Task: estimate the SCAN result for HfMoVC2 [R3m].
Answer: DOS near E_F (about ±0.2 eV) 0.279 states/eV per atom

Q: What does HSE06 give for YScAuGa [P-43m]?
A: The calculated energy band gap is 0.00 eV.

Task: estimate the PET-OMAD-S (machine-learned potential) result for orthorhombic Pb4SnS5 [Immm, No. 71].
Answer: arithmetic mean of the Voigt and Reuss shear moduli 25.30 GPa, VRH Young's modulus 65.51 GPa, Voigt-Reuss-Hill Poisson ratio ν_VRH 0.295, polycrystalline longitudinal sound velocity 3.457 km s⁻¹, transverse elastic wave velocity in the polycrystal 1.865 km s⁻¹ and Debye temperature Θ_D from the average sound velocity 211.2 K

Q: What does SevenNet-0 (machine-learned potential) give for AlBP2 [P-4m2]?
A: The volume per atom is 15.8 Å^3/atom.

Task: estimate the Tersoff (force field) result for wurtzite beryllia [P63mc, No. 186] (biaxially strained by +1% in the (0001) plane).
Answer: volume per atom 7.5 Å^3/atom
Experimentally, unstrained BeO (P63mc) has a volume of 6.90 Å³/atom (diffraction).

Task: estimate the LDA result for rhombohedral manganese monosulfide [R-3m, No. 166] (remark: doubtful: the gap is so narrow that the bands may be crossed or inverted).
Answer: calculated energy band gap 0.03 eV

Q: What does GLLB-SC give for monoclinic Ge3Si3N8 [C2, No. 5] (uniaxially strained by +0.5% along [100])?
A: The electron effective mass is 0.33 m0.

Task: estimate the PET-OMat-S (machine-learned potential) result for monoclinic GaAlO3 [Cm, No. 8] (biaxially strained by +1% in the (100) plane).
Answer: volume per atom 10.4 Å^3/atom

Task: estimate the r2SCAN result for tetragonal MnFePt3Ni3 [P-4m2, No. 115] (biaxially strained by +3% in the (001) plane).
Answer: volume per atom 13.4 Å^3/atom

Task: estimate the PBE result for Nb6Fe7 μ phase (biaxially strained by -1% in the (0001) plane).
Answer: calculated energy band gap 0.00 eV

Task: estimate the PBEsol result for hexagonal CaZnO2 [P-6m2, No. 187] (remark: doubtful: it includes the strain energy of another functional's geometry).
Answer: formation energy from the elements -2.07 eV per atom

Task: estimate the PBEsol result for TaNb3N4 [C2] (C2 order with 50% unlike pairs).
Answer: calculated energy band gap 0.00 eV

Task: estimate the PET-OMat-S (machine-learned potential) result for gamma-trisilicon tetranitride [Fd-3m, No. 227].
Answer: arithmetic mean of the Voigt and Reuss shear moduli 248.9 GPa, VRH Young's modulus 585.8 GPa and energy difference ΔE with respect to the P63/m phase 151.7 meV per atom
In experiments on it, the shear modulus is 148 GPa (γ, spinel, nanoindentation) and the Young's modulus is 583.8 GPa (cubic spinel (gamma), ceramic, Brillouin scattering).

Task: estimate the LDA result for tetragonal LuNi2B2Ge [I4/mmm, No. 139] (remark: doubtful: it includes the strain energy of another functional's geometry).
Answer: formation energy from the elements -0.14 eV per atom

Task: estimate the AM05 result for rhombohedral RuIr [R-3m, No. 166] (remark: doubtful: it includes the strain energy of another functional's geometry).
Answer: energy difference ΔE with respect to the P4/mmm phase 20.67 meV per atom

Q: What does PBE give for orthorhombic In2AlAs2Sb [Imm2, No. 44] (biaxially strained by -2.4% in the (010) plane)?
A: The volume per atom is 28.9 Å^3/atom.

Task: estimate the LDA result for cubic MnCo [Pm-3m, No. 221].
Answer: magnetic moment per atom 1.96 μB/atom

Q: What does PBEsol give for PbV5Ge6 [P3m1] (on the lattice of PbSi5Ge6)?
A: The DOS near E_F (about ±0.4 eV) is 0.867 states/eV per atom, the spin polarisation of the electronic states near the Fermi level is 10.13 % and the max. atomic spin moment m_s is 0.499 μ_B.

Task: estimate the PBE result for orthorhombic CsFe2In9 [Cmmm, No. 65].
Answer: magnetic moment per atom 0.00 μB/atom

Q: What does SCAN give for RuNi [P3m1]?
A: The DOS near E_F (about ±0.2 eV) is 1.202 states/eV per atom.

Task: estimate the PW91 result for cubic PdFe [Pm-3m, No. 221] (remark: not the ground state).
Answer: DOS near E_F (about ±0.2 eV) 1.341 states/eV per atom, avg. Fermi velocity v_F 3.007 10⁵ m/s, spin polarisation of the electronic states near the Fermi level -83.61 % and max. atomic spin moment m_s 2.927 μ_B
Experiment gives PdFe (P4/mmm) an ordered moment of 3.01 μB (powder, for Fe, neutron diffraction at room temperature).

Task: estimate the HSE03 result for BiSbSeTe2 [C2/m] (C2/m order with 56% unlike pairs) (remark: doubtful: the gap is so narrow that the bands may be crossed or inverted).
Answer: calculated energy band gap 0.05 eV

Task: estimate the r²SCAN+rVV10 result for cubic LaAu [Pm-3m, No. 221].
Answer: DOS near E_F (about ±0.2 eV) 0.794 states/eV per atom and avg. Fermi velocity v_F 6.116 10⁵ m/s

Task: estimate the HSE06@PBE result for In4SeS3 [P-3m1].
Answer: calculated energy band gap 1.44 eV